As measured, Na6O5Pb (I4mm) has a = 7.707, c = 5.545 Å (diffraction). Within PBE, tetragonal Na₆O₅Pb in I4mm is found to have a lattice parameter along the a axis of 7.825 angstrom, a c-axis lattice parameter of 5.635 angstrom, a calculated density of 4.093 g cm⁻³ and a mean nearest-neighbour distance of 2.270 angstrom.
tetragonal CoMoSi₂Zr in I-4m2 was studied in LAK, where its density of electronic states g(E) within roughly 0.2 eV on either side of the Fermi level equals 0.627 states/eV per atom, its spin polarization ratio near the Fermi energy equals 10.55 % and its highest spin moment of any atom equals 1.660 Bohr magnetons.
Within SevenNet-0 (machine-learned potential), orthorhombic Co₅FeMnPt in Pmmm (uniaxial ε_[001] = -3.6%, ε⊥ = 0) is found to have an E_strained − E_unstrained of 12.88 meV per atom and a uniaxial stress σ (positive in tension) of -10.33 GPa.
Within PBE, monoclinic Cd₆HgSeTe₆ in Cm (remark: doubtful: the gap is so narrow that the bands may be inverted) is found to have an average electron effective mass of 0.03 mₑ.
kesterite-type Cu₂MgS₄Sn (uniaxial ε_[001] = +1.5%, ε⊥ = 0) was studied in PBE+D3(BJ), where its hole conductivity effective mass (directional harmonic mean) equals 0.330 mₑ.
Within LDA, Pu2C3-type diyttrium tricarbide (+2.25% equibiaxial strain in (001)) is found to have a density of electronic states g(E) within roughly 0.4 eV on either side of the Fermi level of 0.358 states/eV per atom.
monoclinic Al₈SSe₅Te₂ in Pm was studied in PBE+D3(BJ), where its average volume per atom equals 25.8 A^3/atom.
Within PBEsol, rhombohedral CoNiW₄ in R-3m (under an applied pressure of 9 GPa) is found to have a total magnetic moment per atom of 0.13 μ_B/atom.
Within SevenNet-0 (machine-learned potential), cubic Ca₂PSbSe₆ in Fm-3m (remark: without LO-TO splitting) is found to have a highest phonon wavenumber at q = 0 (without LO–TO splitting) of 253 cm-1.
rhombohedral HgPbSTe in R3m (lattice fixed to that of CdPbSTe) was studied in WC, where its density of electronic states g(E) within roughly 0.2 eV on either side of the Fermi level equals 0.270 states/eV per atom and its average Fermi velocity equals 5.048 10⁵ m/s.
In5Ga3Te3Se5 in Cm (-3% uniaxial strain along [010], other dimensions held) was studied in SevenNet-l3i5+D3(BJ) (machine-learned potential), where its E_strained − E_unstrained equals 4.633 meV per atom and its uniaxial stress σ (positive in tension) equals -1.667 GPa.
tetragonal CoS₄Sn₂Zn in P4/mmm (lattice fixed to that of Pb₂CoZnS₄) was studied in optB86b-vdW, where its density of electronic states g(E) within roughly 0.2 eV on either side of the Fermi level equals 0.574 states/eV per atom and its spin polarization ratio near the Fermi energy equals -73.05 %.
Within CHGNet 0.3.0 (machine-learned potential), hexagonal AlC₂GaW₄ in P-6m2 (+0.5% axial strain in the [0001] direction) is found to have an E_strained − E_unstrained of 0.059 meV per atom and a uniaxial stress σ (positive in tension) of 0.254 GPa.
As measured, AgIn2 (C16, I4/mcm) has a band gap of 0 eV (a metal, no gap). Within rVV10, rhombohedral AgIn₂ in R3m is found to have a theoretical band-gap energy of 0.00 eV.
In the lab, unstrained GeO2 (rutile, P42/mnm) shows a band gap of 4.68 eV. Within PBEsol+U, tetragonal GeO₂ (germanium oxide) in I4₁/amd (lattice fixed to that of TiO₂) is found to have a theoretical direct band gap of 1.678 eV.
Within PET-MAD-S 1.6 (machine-learned potential), ZrRuSi2 in Pmc21 is found to have an incompressibility of 147 GPa.
Experiment gives CaS (Fm-3m) a smallest direct gap of 5.34 eV. rock salt calcium sulphide was studied in WC, where its theoretical direct band gap equals 3.200 eV.
rhombohedral AlInS₃ in R3c (+1% equibiaxial strain in (0001)) was studied in SevenNet-0 (machine-learned potential), where its average volume per atom equals 20.1 A^3/atom.
orthorhombic C₆Cr₃NbTa₂ in Pmmm (+1.5% axial strain in the [010] direction) was studied in RPBE, where its total magnetic moment per atom equals 0.53 μ_B/atom.
monoclinic S₈SnTi₂W in C2/m was studied in PET-MAD-S 1.6 (machine-learned potential), where its incompressibility equals 40 GPa.
Within PBE+U, orthorhombic CoIn₃Mn₂O₉ in Cmc2₁ is found to have a ΔHf of -1.86 eV atom⁻¹.
trigonal C₄MoSi₂W in P3m1 was studied in LAK, where its density of electronic states g(E) within roughly 0.2 eV on either side of the Fermi level equals 0.364 states/eV per atom.
cubic GeS (germanium(II) sulfide) in F-43m was studied in r2SCAN (remark: doubtful: it includes the strain energy of another functional's geometry), where its energy relative to the rock-salt phase equals 300.1 meV per atom.
orthorhombic AlGaNP in Pmm2 (uniaxial ε_[100] = +1%, ε⊥ = 0) was studied in TPSS (remark: doubtful: it includes the strain energy of another functional's geometry), where its E_strained − E_unstrained equals 2.646 meV per atom.